Crystal  Space group  Theory  Result  measured
VLiCl3  No. 162  r2SCAN+U  maximum local magnetic moment 2.48 μ_B; magnetization 0.00 T; energy advantage of parallel spin alignment over the best alternative arrangement -122 meV per magnetic atom  -
KCs2P  No. 194  r²SCAN  high-frequency dielectric constant 6.60  -
Cs3CuCoO4  P-1  r²SCAN  magnetic moment per atom 0.0 μB per atom  -
Ba2NH (barium hydride nitride)  No. 166  GGA-PBE  cell volume per atom 24 Å^3/atom  volume = 23.97 Å³/atom (293 K, diffraction)
TcOsInO6  No. 113  r²SCAN  energy advantage of parallel spin alignment over the best alternative arrangement -155 meV per magnetic atom  -
SrTe (strontium monotelluride)  No. 194  GGA-PBE  cell volume per atom 38 Å^3/atom  -
YBr3 (yttrium tribromide)  No. 70  r2SCAN+D4  cell volume per atom 36 Å^3/atom  -
BiSeI  P4/nmm  vdW-DF3-opt2  ρ 7.27 g/cm³; decomposition energy ΔEd (compound minus competing phases) 95 meV/atom  BiSeI (Pnma): density = 7.16 g/cm³ (298 K, X-ray)
cubic perovskite URbO3  -  HSE  calculated band gap 3.7 eV  -
Pd3Mn  No. 194  r²SCAN  magnetic moment per atom 1.3 μB per atom  -
Li2CuN  P6/mmm  r²SCAN  calculated band gap 0.0 eV  -
Cu3LuS3  No. 12  GGA-PBE  magnetic moment per atom 0.0 μB per atom  -